Al$_{6}$Te$_{2}$Se$_{3}$S (space group P3m1, No. 156) / rev-vdW-DF2 / volume 26.5 Å³/atom
Ti$_{2}$PtAl$_{3}$ (space group Cmmm, No. 65) / EAM (force field) (remark: doubtful: it relaxed to a cell whose proportions differ from the given one's by over 8%) / volume 16.5 Å³/atom
austenite (Fe), uniaxial [110] strain of -1.5% / PBEsol / volume 9.8 Å³/atom; vs experiment: unstrained Fe (Fm-3m): volume = 11.58 Å³/atom (diffraction)
FeMnPtPd$_{2}$Ni$_{3}$ (space group Pm, No. 6), under 1.5 GPa / HSE06 (remark: doubtful: the cell isn't fully relaxed) / volume 13.7 Å³/atom
CsB$_{3}$S$_{5}$ (space group P1, No. 1), uniaxial [100] strain of -1.5% / HSE06 / volume 24.0 Å³/atom
Cs$_{6}$AgAuSe$_{2}$ (space group P$\bar{6}$m2, No. 187) / r2SCAN / volume 57.0 Å³/atom
Na2MnF6 (space group P-31m), spins alternating (11-20) planes / PBEsol / volume 12.5 Å³/atom
Y2In4O9 (space group Cm) / r2SCAN / volume 12.8 Å³/atom